Q: What does r²SCAN0 give for cubic sodium iodide (NaI) (Fm-3m) (remark: of the electrons alone, at long wavelengths)?
A: The refractive index is 1.75 and the double refraction is 0.000.
In the lab, NaI (Fm-3m) shows a refractive index of 1.85 (298 K, Tl-activated).

Q: What does r²SCAN+rVV10 give for chalcopyrite zinc germanium phosphide (I-42d)?
A: The highest Γ phonon frequency (with NAC) is 406 cm-1.

Q: What does r²SCAN+D3 give for beta-silver molybdate (remark: D3 may have made this false; the highest polar mode's)?
A: The TO phonon frequency at Γ is 789 cm-1.

Q: What does r²SCAN+D4 give for triclinic tungsten oxytetrafluoride (WOF$_4$) (P-1)?
A: The calculated min. direct gap is 4.92 eV.

Q: What does DFT-LDA give for zincospiroffite (Zn$_2$Te$_3$O$_8$)?
A: The lattice constant a is 12.392 Å, the b-axis lattice constant is 5.115 Å, the lattice constant c is 11.504 Å and the β is 99.39 deg.
In experiments on it, a = 12.681, b = 5.2, c = 11.786 Å (single crystal, single-crystal X-ray diffraction, on the paper's own axes).

Task: estimate the RPBE result for orthorhombic vanadium(III) oxychloride (VOCl) (Pmmn) (remark: it relaxed far from the starting structure).
Answer: total magnetic moment per atom 0.67 μB/atom

Q: What does HSE06, changed by as much as spin-orbit coupling changes the semilocal one give for B2 cesium iodide (r2SCAN+rVV10 optimized structure)?
A: The calculated band gap is 4.72 eV.
In the lab, it shows a band gap of 6.2 eV.

Q: What does vdW-DF3-opt2 give for tetragonal CsAuCl3 perovskite (I4/mmm)?
A: The lattice constant a is 7.353 Å and the lattice constant c is 10.810 Å.
In experiments on it, a = 7.495, c = 10.88 Å (tetragonal distorted perovskite, powder X-ray diffraction).

Task: estimate the LAK result for Tl4PbTe3 (I4/mcm).
Answer: volume per atom 37.4 Å^3/atom
As measured, it has a volume of 31.96 Å³/atom (diffraction).

Q: What does optB86b-vdW give for NaBrO3 (P213)?
A: The compression modulus is 32 GPa.
Measurements on it find a bulk modulus of 30.8 GPa (298 K, adiabatic).

Task: estimate the r²SCAN result for goslarite (ZnSO$_4$·7H$_2$O).
Answer: G$_{iso}$ 11.7 GPa, polycrystalline Young's modulus E 30.7 GPa, isotropic Poisson's ratio 0.317, stiffness matrix element C11 41.6 GPa, stiffness matrix element C13 22.5 GPa and stiffness matrix element C33 36.5 GPa

Q: What does r²SCAN0 give for rhombohedral antimony triiodide (R-3)?
A: The formation energy is -0.40 eV/atom.
Measurements on SbI3 (R-3) find a formation enthalpy of -100 kJ/mol (298 K).

Q: What does vdW-DF2 give for alpha-Bi2O3 (P21/c)?
A: The P-wave velocity is 3.13 km/s, the shear wave velocity is 1.77 km/s and the Debye characteristic temperature is 219 K.
Experiment gives it a Debye temperature of 316 K (α).

Task: estimate the LC-ωPBE result for orthorhombic calcium silicon nitride (CaSiN$_2$) (Pbca) (r2SCAN-optimized structure).
Answer: calculated min. direct gap 10.09 eV
As measured, it has an optical gap of 4.5 eV (at an unstated temperature, by diffuse reflectance).

Task: estimate the r²SCAN+D3 result for tetragonal Mg$_3$SrSiN$_4$ (I4$_1$/a).
Answer: volume per atom 12.3 Å^3/atom
As measured, it has a volume of 12.40 Å³/atom (293 K, diffraction).

Task: estimate the MACE-MPA-0 (a learned potential that was trained on PBE), at its own relaxed structure and not DFT's result for γ-CuTi-type AgZr.
Answer: volume per atom 20.1 Å^3/atom
As measured, AgZr (P4/nmm) has a volume of 19.85 Å³/atom (diffraction).

Q: What does HSE06+D3 give for NaCl-type ytterbium monosulfide?
A: The G$_{iso}$ is 51.1 GPa, the polycrystalline Young's modulus E is 121 GPa, the isotropic Poisson's ratio is 0.187, the stiffness matrix element C11 is 173 GPa, the stiffness matrix element C12 is 10.3 GPa and the stiffness matrix element C13 is 10.3 GPa.

Q: What does vdW-DF-cx give for scacchite (manganese(II) chloride) (R-3m)?
A: The calculated band gap is 2.06 eV.

Q: What does CAM-B3LYP give for spinel CdTm$_2$S$_4$ (r2SCAN-optimized structure) (remark: 4f levels left out)?
A: The calculated min. direct gap is 4.86 eV.
Experiment gives CdTm2S4 (Fd-3m) an optical gap of 2.4 eV (spinel, approximate, optical absorption).

Q: What does AM05 give for UO2 (Fm-3m)?
A: The total magnetic moment per atom is 0.67 μB/atom.

Q: What does r²SCAN give for filled skutterudite Ru$_4$PrP$_{12}$?
A: The lattice constant a is 8.079 Å.
In the lab, it shows a = 8.052 Å (filled skutterudite).

Task: estimate the vdW-DF-cx result for rock-salt europium telluride (Fm-3m).
Answer: total magnetic moment per atom 3.50 μB/atom

Q: What does HSEsol give for Fe2TiO4 (Imma)?
A: The total magnetic moment per atom is 0.00 μB/atom.
Experimentally, Fe2TiO4 (ulvöspinel, Fd-3m) has a saturation moment per atom of 0.029 μB (in a saturating field, approximate; weak net moment of a nominal antiferromagnet).

Task: estimate the HSE result for CrB-type PdZr.
Answer: lattice constant a 3.312 Å, b-axis lattice constant 10.387 Å and lattice constant c 4.390 Å

Q: What does BEEF-vdW give for pyrochlore lanthanum zirconate?
A: The calculated min. direct gap is 4.05 eV.

Task: estimate the r²SCAN0 result for BaNd<sub>2</sub>CuO<sub>5</sub> (P4/mbm) (remark: 4f levels left out).
Answer: calculated min. direct gap 4.98 eV

Task: estimate the B3LYP result for rutile-type cobalt(II) fluoride.
Answer: compression modulus 105 GPa
Measurements on it find a bulk modulus of 102 GPa.

Q: What does HSE06+D3 give for Ba4Au3Ge20 (Pm-3n)?
A: The volume per atom is 22.6 Å^3/atom.
Measurements on it find a volume of 23.32 Å³/atom (diffraction).

Task: estimate the HSEsol result for Ir3Ge7-type molybdenum antimonide.
Answer: volume per atom 21.3 Å^3/atom

Task: estimate the HSE06+D3 result for corundum-type Nb$_2$Mg$_4$O$_9$.
Answer: volume per atom 10.4 Å^3/atom
Experiment gives it a volume of 10.79 Å³/atom (diffraction).

Task: estimate the PBE0 result for hexagonal Ga$_3$SmK$_3$B$_{12}$S$_{12}$I (P6$_3$22).
Answer: lattice constant a 12.948 Å and lattice constant c 9.333 Å
Experiment gives Ga3SmK3B12S12I (P6322) a = 12.921, c = 9.318 Å (293 K, diffraction).

Q: What does RPBE give for titanium nitride (TiN)?
A: The TO phonon frequency at Γ is 488 cm-1.